Computed values

When trigonal Mo₂Ru₂CP₃ [P3m1] (+0.75% (0001) biaxial strain) is calculated with r2SCAN, the unit cell dimension a is 3.242 angstrom, the lattice constant c is 11.71 angstrom, the D_calc is 7.778 g/cm3, the average nearest-neighbor distance ⟨d_NN⟩ is 2.341 angstrom, the min. Ru–1NN distance is 2.309 angstrom and the distance from Ru to its farthest first-shell neighbor is 2.385 angstrom.

We ran WC on orthorhombic Ba₂ZnS₃ [Pnma] and found that its hole conductivity effective mass (directional harmonic mean) is 0.676 m_e.

We ran PET-MAD-S 1.6 (machine-learned potential) on cadmium germanium phosphide chalcopyrite and found that its average volume per atom is 22.5 A^3/atom. As measured, CdGeP2 (I-42d) has a volume of 22.15 Å³/atom (diffraction).

When tetragonal Li₂TaVO₆ [P4/m] is calculated with MS2, the ΔE_f is -2.49 eV/atom.

We ran r2SCAN on beta-silicon carbide (remark: doubtful: it includes the strain energy of another functional's geometry) and found that its energy relative to the P-6m2 phase is -509.3 meV/atom.

We ran PBEsol on PtCoNi6 [P4/mmm] and found that its average volume per atom is 11.0 A^3/atom.

We ran Stillinger-Weber (force field) on orthorhombic Cd₂HgS₃ [Imm2] (-2.25% (001) biaxial strain) and found that its energy difference ΔE with respect to the unstrained lattice is 8.786 meV/atom and its mean in-plane stress σ_∥ (positive = tensile) is -2.571 GPa.

When monoclinic SnWO₅ [Pm] is calculated with PBEsol (remark: doubtful), the electron effective mass is 0.58 m_e.

We ran PBE on tetragonal CoNi₃Si₈ [P4/mmm] (+1% (001) biaxial strain) and found that its ε_zz (z normal to the (001) plane) is -1.196 %.

We ran PBEsol on rhombohedral HfZrN₂ [R3m] and found that its calculated E_gap is 0.00 eV.

When trigonal Mg₃PSb [P3m1] (at 6 GPa) is calculated with PBE0@PBE, the calculated E_gap is 1.76 eV.

We ran r2SCAN on rhombohedral KBe₂BO₃F₂ [R32] (at 5 GPa) and found that its average volume per atom is 9.8 A^3/atom. Experiment gives KBe2BO3F2 (R-3c) at ambient pressure a volume of 11.77 Å³/atom (298 K, diffraction).